First-principles data

Q: What does PBE+D3(BJ) give for NaH4BO4 in P21/c?
A: The lattice constant a is 6.140 Å, the lattice constant b is 10.25 Å, the lattice constant c is 5.903 Å, the density is 1.975 g/cm³, the mean distance to the nearest neighbour is 1.169 Å and the β of the conventional cell is 112.8 °.
Experimentally, it has a = 6.143 Å (X-ray diffraction, on the paper's own axes). Experimentally, NaH4BO4 (P-1) has a density of 1.91 g/cm³ (293 K).

Q: What does optB88-vdW give for CoIr in R-3m, #166 (-1.2% uniaxial strain along [0001])?
A: The computed band gap is 0.00 eV.

Task: estimate the Stillinger-Weber (force field) result for ZnHgCdS3 in P3m1, #156 (-1% biaxial strain in the (0001) plane).
Answer: lowest optical phonon at the zone centre (negative if imaginary) 55.44 cm⁻¹

Task: estimate the DFT (PBEsol) result for ordered PbS0.75Se0.25 in R-3m, #166.
Answer: volume 26.3 Å³/atom